DFT results

Within GFN1-xTB (tight binding), Sn<sub>3</sub>Si (P3m1) is found to have a volume of 31 Å³/atom.
V<sub>2</sub>PtP<sub>2</sub>Br<sub>2</sub> (C2/m) was studied in SevenNet-l3i5 (machine-learned potential), where its volume equals 20 Å³/atom.
Within PBEsol, FeLa<sub>2</sub>CaO<sub>6</sub> (R-3) (+1% uniaxial strain along [0001]) is found to have a volume of 13 Å³/atom.
ScGe2SbS5 (P3m1) (-1% biaxial strain in the (0001) plane) was studied in rev-vdW-DF2, where its volume equals 21 Å³/atom.
VRbCs<sub>2</sub>O<sub>3</sub> (P2<sub>1</sub>/c) was studied in PBE+U, where its volume equals 24 Å³/atom.
Within RPBE, rock-salt NaI is found to have a volume of 37 Å³/atom. Measurements on it find a volume of 33.90 Å³/atom (diffraction).
Sc2InGaN4 (Pmm2) (-0.5% biaxial strain in the (001) plane) was studied in PET-OMAD-S (machine-learned potential), where its volume equals 11 Å³/atom.
Within LDA, Si4Ge3Sn (Pmm2) is found to have a volume of 22 Å³/atom.